NaTaOCl<sub>4</sub> [C2, monoclinic] / SevenNet-0+D3(BJ) (machine-learned potential) (remark: without LO-TO splitting) / highest Γ-point phonon frequency 431 1/cm
Ta<sub>2</sub>CoNi<sub>3</sub> [R-3m, rhombohedral] / hybrid DFT (HSE06) / D(E) averaged from about 0.4 eV below to about 0.4 eV above E<sub>F</sub> 0.770 states/eV per atom / Voigt–Reuss–Hill shear modulus 106.6 GPa / Young's modulus E in the Hill approximation 280.1 GPa / Γ-point frequency of the computational cell's topmost phonon branch 410.2 1/cm / Voigt-Reuss-Hill Poisson ratio ν<sub>VRH</sub> 0.313 / v<sub>L</sub> (polycrystal) 5.451 km/s
CoPt<sub>4</sub>Ni [P4/mmm, tetragonal] / HISS / volume per atom 14.2 A^3/atom
Ga<sub>2</sub>Al<sub>2</sub>AsSb<sub>3</sub> [P3m1, trigonal], under biaxial strain of -2% in the (11-20) plane / DFT (r2SCAN) (remark: without LO-TO splitting) / highest Γ-point phonon frequency 347 1/cm
PdNiGe [P4/nmm, tetragonal], under biaxial strain of +1.5% in the (110) plane / MGGAC / D(E) averaged from about 0.2 eV below to about 0.2 eV above E<sub>F</sub> 0.176 states/eV per atom
Ti<sub>3</sub>Co<sub>2</sub>Cu [P4/mmm, tetragonal] / DFT (PBEsol) / volume per atom 13.1 A^3/atom
Pb<sub>2</sub>SiC<sub>3</sub> [P3m1, trigonal] / DFT (PBEsol) / E<sub>f</sub> 1.18 eV per atom
Ni<sub>5</sub>SbTe<sub>2</sub> [I4/mmm, tetragonal], P = 2 GPa / rVV10 (remark: without LO-TO splitting) / highest Γ-point phonon frequency 249 1/cm
Ta<sub>2</sub>NbIr [Fm-3m, cubic] / PET-MAD-S 1.6 (machine-learned potential) (remark: without LO-TO splitting) / highest Γ-point phonon frequency 231 1/cm
SrGaB<sub>2</sub>O<sub>6</sub> [R-3, rhombohedral], under biaxial strain of +0.5% in the (0001) plane / hybrid DFT (HSE06) / calculated band gap 0.00 eV
Sr2AsCl [R-3m] / DFT (PBEsol) (remark: without LO-TO splitting) / highest Γ-point phonon frequency 165 1/cm
Ti<sub>3</sub>Ir [Immm, orthorhombic] / r2SCAN+rVV10 / calculated band gap 0.00 eV [observed: Ti3Ir (A15, Pm-3n): band gap = 0 eV (a metal, no gap)]
Sc<sub>2</sub>ZrAuCu<sub>2</sub>Al<sub>3</sub> [Amm2, orthorhombic] / PET-OMat-S (machine-learned potential) (remark: without LO-TO splitting) / highest Γ-point phonon frequency 320 1/cm
CuBiW<sub>2</sub>O<sub>8</sub> [P1, triclinic], under biaxial strain of -1% in the (001) plane / OFR2 / calculated band gap 1.22 eV [observed: unstrained CuBiW2O8 (P1): band gap = 1.8 eV (powder, UV-visible absorption)]
La<sub>2</sub>CuAl<sub>3</sub> [Cm, monoclinic] / DFT (PBEsol) (remark: doubtful) / electron-phonon coupling strength λ 0.252 / mean free path l<sub>e</sub> of conduction electrons at room temperature 8.629 nm
Be<sub>2</sub>SeS [Cmmm, orthorhombic] / hybrid DFT (HSE06) / calculated band gap 3.96 eV
Ag2HgGeSe2Te2 [Fmm2] / DFT (r2SCAN) / d<sub>max</sub> from Se to its first coordination shell 2.822 Å
NaO [Cmce] / MN12-SX / calculated band gap 4.26 eV
Rb<sub>2</sub>TlI<sub>3</sub> [Immm, orthorhombic], +1.5% biaxial strain in (001), no Poisson relaxation / GW (G0W0@HSE06) / calculated band gap 5.57 eV
Ta2Nb3WC6 [P3m1] / hybrid DFT (HSE06) (remark: doubtful: it includes the strain energy of another functional's geometry) / E<sub>f</sub> -0.55 eV per atom
Ta<sub>3</sub>NbCo<sub>4</sub>Ge<sub>4</sub> [P-43m, cubic], uniaxially strained by +1% along [110], zero transverse strain / r2SCAN+rVV10 / E<sub>strained</sub> − E<sub>unstrained</sub> 1.674 meV/atom / uniaxial stress (tension positive) 3.533 GPa
Ga<sub>4</sub>Al<sub>2</sub>P<sub>3</sub>As<sub>3</sub> [P-4m2, tetragonal] / PBEsol+D3(BJ) / hole effective mass (harmonic mean over directions) 0.194 m₀
NaSnGaF<sub>6</sub> [P312, trigonal] / DFT (r2SCAN) / average electron effective mass 0.66 m₀
PtCo<sub>2</sub>Al [I-4m2, tetragonal] / EAM (force field) / lowest ω<sub>opt</sub>(Γ) (< 0 if imaginary) 135.8 1/cm
Cs<sub>3</sub>FBr<sub>2</sub> [P-3m1, trigonal] / SevenNet-0 (machine-learned potential) / bulk modulus B<sub>0</sub> 17 GPa
KCN [Cc, monoclinic] / DFT (PBEsol) / a 7.347 Å / unit cell dimension b 4.383 Å / c 8.808 Å / calculated density 1.608 g/cm^3 / mean nearest-neighbour (NN) spacing 1.723 Å / average distance from N to the nearest atom 1.176 Å [observed: KCN (cubic, Fm-3m): density = 1.52 g/cm³]
PbNb<sub>2</sub>O<sub>6</sub> [C2/m, monoclinic] / hybrid DFT (HSE06) / calculated band gap 3.71 eV
NiSe<sub>2</sub> [P-3m1, trigonal] / HISS+SOC / D(E) averaged from about 0.2 eV below to about 0.2 eV above E<sub>F</sub> 0.331 states/eV per atom / average Fermi velocity 5.193 10⁵ m/s
VZn<sub>7</sub> [Fm-3m, cubic] / DFT (PBEsol) / electron-phonon resistivity at 300 K 12.3 μΩ·cm
TiNb<sub>2</sub>Fe<sub>2</sub>Pd [I4mm, tetragonal] / DFT (PBEsol) / volume per atom 14.1 A^3/atom
body-centered cubic Nb, under biaxial strain of -1% in the (001) plane / EAM (force field) / E<sub>strained</sub> − E<sub>unstrained</sub> 2.693 meV/atom / mean biaxial stress (tension positive) -2.445 GPa
Mg<sub>2</sub>CdZnO<sub>4</sub> [P-4m2, tetragonal], P = 2 GPa / GW (G0W0@r2SCAN) / calculated min. direct gap 3.299 eV